Task: estimate the PET-OMat-S (machine-learned potential) result for Al2GaInN12Sc8 (P-1) (-1.5% biaxial strain in the (001) plane).
Answer: mean atomic volume 11 Å^3/atom

Task: estimate the PBEsol result for HfW3Ge2Si6 (Cm).
Answer: density of electronic states g(E) within roughly 0.4 eV on either side of the Fermi level 0.250 states/eV per atom

Q: What does SevenNet-0 (machine-learned potential) give for NaScTe2 (I4/mcm) (at 1 GPa)?
A: The mean atomic volume is 30 Å^3/atom.

Task: estimate the GW (G₀W₀@PBE) result for cinnabar-type HgSe (on the lattice of HgS).
Answer: calculated lowest direct band-gap energy E_dir 0.977 eV
Measurements on unstrained HgSe (F-43m) find a band gap of 0.0 eV (zero-gap material).

Q: What does r2SCAN give for zinc-blende BiGa (-0.8% uniaxial strain along [001])?
A: The strain energy is 0.261 meV/atom and the axial stress under uniaxial loading (tensile positive) is -0.334 GPa.

Task: estimate the SevenNet-0 (machine-learned potential) result for Si.
Answer: incompressibility 98 GPa
Measurements on it find a bulk modulus of 99.2 GPa.

Task: estimate the PBE+U result for CoCs2O4Si (Cmc21).
Answer: total magnetic moment per atom 0.0 μB per atom

Q: What does PBEsol give for CuO6V2 (P-1) (+1.5% biaxial strain in the (010) plane)?
A: The cell length a is 3.642 Å, the unit-cell parameter b is 4.931 Å, the c lattice constant is 6.800 Å, the calculated density is 3.755 g cm⁻³, the average distance from each atom to its closest neighbor is 1.738 Å and the shortest bond length from V to its first coordination sphere is 1.659 Å.
In experiments on CuO6V2 (triclinic, P-1), a = 9.168, b = 3.543, c = 6.478 Å (crystal structure determination, on the paper's own axes).

Task: estimate the EAM (force field) result for TiW (Cmmm) (-3% biaxial strain in the (001) plane).
Answer: wavenumber of the lowest-lying optical phonon at the Brillouin zone centre (negative if imaginary) 102.8 cm^-1

Q: What does HSE06 give for a sheet of ZnGa2S4?
A: The calculated Eg is 2.4 eV.

Q: What does PBE give for InGaO3 (R32) (-2.25% biaxial strain in the (0001) plane)?
A: The electron effective mass is 0.18 m_0.

Q: What does r2SCAN give for natrite (CNa2O3) (-0.75% biaxial strain in the (001) plane) (remark: doubtful)?
A: The hole effective mass (harmonic mean over directions) is 2.907 m_0.

Q: What does LDA give for AsBiCaMn (I4/mmm)?
A: The total magnetic moment per atom is 0.0 μB per atom.

Q: What does PET-OMAD-S (machine-learned potential) give for Al2GaSb3 (I-4m2)?
A: The incompressibility is 48 GPa.

Task: estimate the PBE result for Cu2NiS3 (P-6m2).
Answer: calculated Eg 0.0 eV

Q: What does PBEsol give for AlB2-type B2Sc?
A: The elastic stiffness coefficient c13 is 78.18 GPa, the elastic stiffness coefficient c33 is 379.3 GPa, the elastic stiffness coefficient c44 is 195.9 GPa, the Poisson's ratio (Voigt–Reuss–Hill average) is 0.122, the polycrystalline longitudinal elastic wave velocity vl is 11.23 km s⁻¹ and the transverse sound velocity vt of the polycrystalline aggregate is 7.367 km s⁻¹.

Q: What does PBE give for C7Sn (P-43m) (on the lattice of GeC7)?
A: The hole effective mass (harmonic mean over directions) is 0.380 m_0.

Q: What does MACE-MPA-0 (machine-learned potential) give for Pd2Se3Te (P21) (+2.4% biaxial strain in the (010) plane)?
A: The mean atomic volume is 22 Å^3/atom.

Q: What does PBEsol give for BiPtY (F-43m) (+1.6% uniaxial strain along [001], other dimensions held)?
A: The strain energy is 2.958 meV/atom and the axial stress under uniaxial loading (tensile positive) is 2.424 GPa.

Task: estimate the PBEsol result for TaTi (Cmmm).
Answer: density of electronic states g(E) within roughly 0.2 eV on either side of the Fermi level 1.739 states/eV per atom, average Fermi velocity 3.610 10⁵ m/s and relative energy E_rel (reference: P-3m1 structure) -100.2 meV/atom

Task: estimate the r2SCAN result for PtSSe (P1) (remark: doubtful: it includes the strain energy of another functional's geometry).
Answer: ΔE vs. P3m1 order -7.805 meV/atom

Q: What does PET-OMat-S+D3(BJ) (machine-learned potential) give for MoSe4W (P-6m2) (+0.5% biaxial strain in the (0001) plane)?
A: The strain energy is 0.650 meV/atom and the average in-plane stress (tensile positive) is 1.052 GPa.

Task: estimate the rev-vdW-DF2 result for HfPtSe4 (P-3m1) (-1.5% biaxial strain in the (0001) plane).
Answer: density of electronic states g(E) within roughly 0.2 eV on either side of the Fermi level 0.106 states/eV per atom, strain energy 5.195 meV/atom and average in-plane stress (tensile positive) -2.381 GPa

Task: estimate the PBEsol result for rock-salt LaP (Fm-3m) (-3% biaxial strain in the (001) plane).
Answer: calculated Eg 0.0 eV

Task: estimate the SevenNet-0 (machine-learned potential) result for NbO4Ta (Cmmm).
Answer: incompressibility 215 GPa

Task: estimate the PBEsol result for O6Pb2SnTa (P4/mmm).
Answer: density of electronic states g(E) within roughly 0.2 eV on either side of the Fermi level 0.292 states/eV per atom

Task: estimate the SevenNet-l3i5 (machine-learned potential) result for Hg3S2Se (P3m1).
Answer: wavenumber of the lowest-lying optical phonon at the Brillouin zone centre (negative if imaginary) 15.88 cm^-1

Task: estimate the PBEsol result for Se (C2/m).
Answer: mean atomic volume 22 Å^3/atom
As measured, Se (P21/c) has a volume of 30.13 Å³/atom (diffraction).

Q: What does rev-vdW-DF2 give for InBNAs (P3m1)?
A: The mean atomic volume is 15 Å^3/atom.

Q: What does r²SCAN+D3(BJ) give for TiMoS4 (P-6m2) (-3% biaxial strain in the (0001) plane)?
A: The strain energy is 28.32 meV/atom and the average in-plane stress (tensile positive) is -8.401 GPa.

Q: What does PBEsol give for Ag5Cl3I2 (Immm) (+3% biaxial strain in the (001) plane, other dimensions held)?
A: The electron effective mass is 0.20 m_0.

Q: What does PBE give for luzonite AlAs4Ga3?
A: The E_f is -0.4 eV atom⁻¹.